Compound	Space group	Case	Method	Calculated lowest direct bandgap [eV]	experiment
hexagonal ordered W$_{0.25}$Mo$_{0.75}$S$_2$	No. 187	+1% biaxial strain in the (0001) plane	WC	1.451	-
monoclinic GaAl$_5$P$_3$As$_3$	No. 8	-	DFT (PBE)	1.633	-
MgO2	Pa-3	+1% biaxial strain in the (110) plane	DFT-LDA	4.059	MgO2 (Pa-3): optical gap = 4.41 eV (nanostructure, UV-Vis absorption)
trigonal Sc$_2$AlN$_3$	No. 164	+1.6% uniaxial strain along [0001], other dimensions held	GW (G0W0@PBE)	2.855	-
orthorhombic Hf$_2$GeTiO$_8$	No. 25	on the lattice of Hf2ZrTiO8	hybrid DFT (HSE06)	2.486	-
Sc4InB2N7	Cm	-1% biaxial strain in the (001) plane	BLYP	0.817	-
cubic Ba$_2$ZrTiO$_6$	No. 225	-1% biaxial strain in the (001) plane	HSE03	3.677	-
GaAl3N4	Pm	-3% uniaxial strain along [100]	GW (G0W0@PBE)	4.962	Al0.75Ga0.25N (alloy, wurtzite, P63mc): band gap = 5.25 eV (film, 300 K, deep-UV photoluminescence)
rhombohedral ordered Si$_{0.5}$Ge$_{0.5}$	No. 160	+0.5% biaxial strain in the (0001) plane	GW (G0W0@PBE)	0.881	-
In2GaAlAs3P	Cm	-	PBE+D3	0.552	-
trigonal Ga$_3$YN$_4$	No. 156	-	DFT (PBEsol)	1.601	-
triclinic CdHg$_5$Te$_6$	No. 1	-	HSE06@PBE	1.220	-
orthorhombic Ba$_3$Ti$_2$SnO$_9$	No. 25	-0.8% uniaxial strain along [100]	DFT (PBE)	2.505	-
HfZrSnGeO8	Pm	-	HSE06@PBE	3.856	-
trigonal ordered Mg$_{0.5}$Zn$_{0.5}$O	No. 156	at 1.5 GPa	HSE06@PBE	3.625	Mg0.5Zn0.5O (alloy, P63mc): band gap = 4.5 eV (film)
orthorhombic Na$_3$CuO$_2$	No. 72	-	GLLB-SC	3.490	-
orthorhombic Ge$_2$ZrTiO$_6$	No. 38	-	hybrid DFT (HSE06)	2.562	-
orthorhombic TlPbI$_3$	No. 63	+4.5% shear strain between [001] and [100]	DFT (r2SCAN)	2.526	unstrained TlPbI3 (Cmcm): band gap = 2.3 eV
monoclinic WTeMo$_2$O$_{12}$	No. 8	-1.5% biaxial strain in the (001) plane, other dimensions held	optB88-vdW	0.434	-
Zn2Hg2S3Se	Pmm2	-1.6% uniaxial strain along [100]	HSE06@PBE	1.210	-
orthorhombic Sr$_2$TiSnO$_6$	No. 25	on the lattice of Ba2TiSnO6	DFT (PBEsol)	2.831	-
beta-Ge$_3$N$_4$	-	-	HSEsol	3.459	-
Tl2O	-	sheet, -3% biaxial strain in its plane	HSE06@PBE	1.245	-
tetragonal ordered Sn$_{0.5}$Ge$_{0.5}$S$_2$	No. 82	-	DFT (PBE)	2.055	-